B19 RhMo by linear response in PBEsol → electron-phonon coupling λ 0.50
PbMg2O4 in Imma by DFT-r2SCAN → volume 12 Å³ per atom
Al3BS6 in P21, (001) surface by DFT-r2SCAN → ionization energy 7.0 eV
Ag₂NiMnO₄ (silver nickel manganese oxide) in P2/m, temperature: 300 by Boltzmann equation in PET-OMat, on a structure that the potential relaxed and DFT didn't → share of the lattice thermal conductivity that is tunnelling between modes at 300 K by the Boltzmann equation in a learned potential 1.00 %, share of the heat-carrying phonons' scattering that is by four-phonon collisions at 300 K by the Boltzmann equation in a learned potential 14.9 %, free path beyond which half of the heat is carried at 300 K by the Boltzmann equation in a learned potential 37.8 nm, lattice thermal conductivity along a at 300 K by the Boltzmann equation in a learned potential 13.90 W/(m K), lattice thermal conductivity along b at 300 K by the Boltzmann equation in a learned potential 16.16 W/(m K), lattice thermal conductivity along c at 300 K by the Boltzmann equation in a learned potential 21.96 W/(m K)
ScB12 in Fm-3m, (100) surface by DFT-r2SCAN → surface energy 2.5 J/m²
SnIn₃MgYN₆ in P2₁ by DFT-r2SCAN → calculated band gap 1.2 eV
KSc₂Te₄ (potassium scandium telluride) in P2/m by DFT-r2SCAN → volume 36 Å³ per atom
Ag2Ga2Te3Se in C2 by r2SCAN+rVV10 → density 5.92 g/cm³, energy above competing phases 9 meV/atom, cohesive energy 3.17 eV/atom
Cs₆PdTa₄F₂₈ (cesium palladium tantalum fluoride) in P1̄ by r2SCAN+rVV10 → bulk modulus 19 GPa
stibioclaudetite (SbAsO3) in P21/c by r2SCAN+D4 → magnetic moment 0.0 μB per atom
Dy₂Ir₂In intermetallic in P4/mbm by DFT-r2SCAN → formation energy -0.8 eV per atom
Fe₄AlGe (iron aluminum germanide) in C2/m by DFT-r2SCAN → magnetic moment 1.7 μB per atom
Mg₂NTe in P6₃/mmc by DFT-r2SCAN → bulk modulus 81 GPa
HgIn2Se4 in I-42m by r2SCAN+rVV10 → formation energy -0.6 eV per atom
MgNiO2 in P-3m1, temperature: 300 by Boltzmann equation in PET-OMat, on a structure that the potential relaxed and DFT didn't → mean lattice thermal conductivity at 300 K by the Boltzmann equation in a learned potential 13.20 W/(m K), mean lattice thermal conductivity with one isotope of each element at 300 K by the Boltzmann equation in a learned potential 14.06 W/(m K), mean width of the phonons, as a share of their frequency, at 300 K by the Boltzmann equation in a learned potential 1.52 %, share of the heat-carrying phonons' scattering that is by four-phonon collisions at 300 K by the Boltzmann equation in a learned potential 8.7 %, free path beyond which half of the heat is carried at 300 K by the Boltzmann equation in a learned potential 17.2 nm
CHOF₃ in Cmc2₁ by r2SCAN+rVV10 → magnetic moment 0.0 μB per atom
TiNb₂ intermetallic in P2₁/m, (301) surface by r2SCAN+rVV10 → work function 3.8 eV
MoO3 in P63/m by DFT-HSE06 → calculated least direct gap 4.45 eV, calculated band gap with spin-orbit coupling 4.31 eV; vs observed: MoO3 (Pnma): band gap 2.8 eV (powder, diffuse reflectance); MoO3 (orthorhombic alpha-MoO3, Pnma): smallest direct gap 3.2 eV (nanostructure, diffuse reflectance spectroscopy)
Sn₃TeS₅ in P31m by r2SCAN+rVV10 → calculated band gap 1.2 eV
Ti₈C₄Bi in C2/m by DFT-r2SCAN → formation energy -0.7 eV per atom
Ti₈N₇ (titanium nitride) in Fm3̄m by DFT-r2SCAN → phonon-limited resistivity at 300 K along the best direction in r2SCAN 51.17 μΩ cm, ratio of the highest to the lowest resistivity by direction in r2SCAN 1.00, phonon-limited resistivity at 77 K by Ziman's formula 3.53 μΩ cm, rise of the phonon-limited resistivity with temperature at 300 K in r2SCAN 0.449 % per K, Drude lifetime of the electrons at 300 K in r2SCAN 5.4 fs, plasma energy in r2SCAN 4.23 eV
RaAl₁₂O₁₉ (radium aluminum oxide) in P6₃mc by DFT-r2SCAN → volume 9 Å³ per atom
W₂Si₃O₁₂ in R3̄c by DFT-r2SCAN → formation energy -2.6 eV per atom
HfTi₂Nb₄Mo intermetallic in R3m by DFT-r2SCAN → energy above competing phases 60 meV/atom, cohesive energy 5.86 eV/atom, states at Fermi level 1.43 per eV per atom
MgTi3N4 in Cmmm by DFT-r2SCAN → bulk modulus 261 GPa
ZrNiAl₂ intermetallic in Cmcm, (132) surface, no spin by r2SCAN+rVV10 → surface energy 2.2 J/m²
L12 Cu₃Pd by DFT-r2SCAN → volume 12 Å³ per atom; vs observed: volume 12.56 Å³/atom (diffraction)
niobium nitride in Fm3̄m by r2SCAN, from the optical spectrum → plasma energy of the free electrons 10.01 eV; vs observed: NbN (Fm-3m): plasma energy 8.89 eV (film, Drude-Lorentz fit to a published dielectric function)
ZrHf₂GeO₈ in I4̄2m by DFT-r2SCAN → volume 11 Å³ per atom
ScMoC2 in P63/mmc, (10-11) surface by DFT-r2SCAN → work function 3.8 eV
Cs₂ZrTe₃ (cesium zirconium telluride) in P2₁/c by DFT-r2SCAN → formation energy -1.3 eV per atom
TiSnO₃ (titanium tin oxide) in R3m, (101̄1) surface by DFT-r2SCAN (remark: may be polar) → surface energy 0.6 J/m²